Computed values

crystal	space group	case	method	remark	result	expt.
VNbMo$_{2}$O$_{10}$	P4mm	-	PBE	-	net magnetic moment μ 0.0 Bohr magnetons per atom	-
Ga$_{2}$InPAs$_{2}$	I$\bar{4}$m2	-	PET-OMat-S (machine-learned potential)	-	cell volume per atom 25 Å^3/atom	-
Ba$_{5}$P$_{4}$	Pnma	+0.8% uniaxial strain along [001]	PBE	-	calculated lowest direct bandgap 1.014 eV	-
Sr$_{2}$ZrTiO$_{6}$	Pmm2	-	rigid-ion Morse (force field)	doubtful	cell volume per atom 13 Å^3/atom	-
InGaP$_{2}$	Pmn2$_{1}$	-2.25% biaxial strain in the (001) plane, other dimensions held	PBE	-	average nearest-neighbor distance 2.393 Å; shortest bond length from In to its first coordination sphere 2.515 Å; maximum first-shell bond length around indium 2.541 Å	-
GeSiO$_{4}$	Cmmm	-1.5% biaxial strain in the (001) plane	rigid-ion Morse (force field)	-	cell volume per atom 9 Å^3/atom	-
SiO2	I41/amd	-	PBE0@PBE	-	calculated lowest direct bandgap 9.726 eV	SiO2 (P42/mnm): optical gap 8.75 eV (single crystal, 290 K, optical absorption threshold)
HfMo$_{2}$N$_{3}$	C2/m	-	optB86b-vdW	doubtful: it includes the strain energy of another functional's geometry	enthalpy of formation -1.0 eV per atom	-